Simulation summary

## CaPbF$_{4}$ in I4$_{1}$/amd, tetragonal
HSE06 results
calculated energy gap: 6.09 eV

## Cu$_{3}$TaTe$_{2}$S$_{2}$ in Cmm2, orthorhombic
HSE06 results
calculated energy gap: 1.94 eV

## HgAs2O6 in P63/mcm
an optimally tuned hybrid with spin-orbit coupling results
calculated energy gap: 3.34 eV

## TiGe$_{2}$SiO$_{8}$ in C2, monoclinic
HSE06 results
calculated energy gap: 6.08 eV

## gallium nitride
HSE06 results
calculated energy gap: 3.21 eV
experimental value: band gap = 3.42 eV (direct)

## NaHgF$_{3}$ in R3c, rhombohedral
DD-r2SCANH with spin-orbit coupling results
calculated energy gap: 5.62 eV

## Tl$_{3}$MoO$_{4}$(HSeO$_{3}$)·2H$_{2}$O in P1, triclinic
HSE06 results
calculated energy gap: 4.24 eV

## Na3As-type rubidium antimonide
r2SCAN results
calculated energy gap: 0.45 eV
experimental value: Rb3Sb (cubic, Li3Bi type, Fm-3m): band gap = 1.0 eV (p-type)

## TaI$_{3}$F$_{6}$ in P1, triclinic, start: r²SCAN
GW (G0W0@r2SCAN) results
calculated energy gap: 3.69 eV

## sodium tellurite in Cc, monoclinic
r2SCAN+rVV10 results
calculated energy gap: 3.24 eV

## Mg$_{3}$N in P6$_{3}$/mmc, hexagonal
r2SCAN results
calculated energy gap: 0.00 eV

## LiGaSi$_{2}$O$_{6}$ in C2/c, monoclinic
HSE06 results
calculated energy gap: 6.49 eV

## La6PtBr10 in P-1
HSE06 results
calculated energy gap: 0.69 eV

## SrLa2Ga2O7 in I4/mmm
HSE06 results
calculated energy gap: 4.66 eV

## Ca$_{6}$Ga$_{7}$Nb$_{3}$O$_{24}$ in R$\bar{3}$c, rhombohedral
HSE06 results
calculated energy gap: 4.22 eV

## ScOI in R-3m
optB86b-vdW results
calculated energy gap: 1.14 eV

## RbI$_{3}$Cl$_{2}$ in P2$_{1}$/m, monoclinic
r2SCAN+rVV10 results
calculated energy gap: 1.93 eV

## CaRu$_{2}$Ge$_{2}$ in I4/mmm, tetragonal
r2SCAN results
calculated energy gap: 0.00 eV

## 3R β-copper(I) thiocyanate in R3m, rhombohedral
HSE06 results
calculated energy gap: 3.42 eV
experimental value: optical gap = 3.6 eV (β, p-type, absorption edge at 345 nm, diffuse reflectance)

## Be$_{10}$P$_{2}$Se$_{7}$ in I$\bar{4}$m2, tetragonal
HSE06 results
calculated energy gap: 2.12 eV

## HgBN in Pma2, orthorhombic
r2SCAN+rVV10 results
calculated energy gap: 0.00 eV

## Nb2S2IBr in Imm2
HSE06 results
calculated energy gap: 0.92 eV

## Ag2ZnTiS4 in I-4
HSE06 results
calculated energy gap: 2.08 eV

## GeSF$_{2}$ in I$\bar{4}$m2, tetragonal
an optimally tuned hybrid with spin-orbit coupling results
calculated energy gap: 2.47 eV

## ordered Mg$_{0.5}$Zn$_{0.5}$GeTe$_{2}$ in P3m1, trigonal
HSE06 results
calculated energy gap: 1.64 eV

## BCBF in P$\bar{6}$2m, hexagonal
HSE06 results
calculated energy gap: 4.71 eV

## cesium chromium triiodide in Pm$\bar{3}$m, cubic
HSE06 results
calculated energy gap: 0.00 eV

## Na$_{2}$HgO$_{2}$ in I4/mmm, tetragonal
r2SCAN results
calculated energy gap: 2.10 eV

## AgScTe$_{2}$ in P3m1, trigonal
HSE06+D3 results
calculated energy gap: 1.08 eV

## trirutile magnesium bismuthate
HSE06 results
calculated energy gap: 1.04 eV
experimental value: band gap = 1.61 eV (trirutile)

## RbIO3 in R3m
HSE06 results
calculated energy gap: 4.26 eV
experimental value: optical gap = 4.0 eV (at an unstated temperature)

## PtCdSn in P4/nmm, tetragonal
r2SCAN results
calculated energy gap: 0.00 eV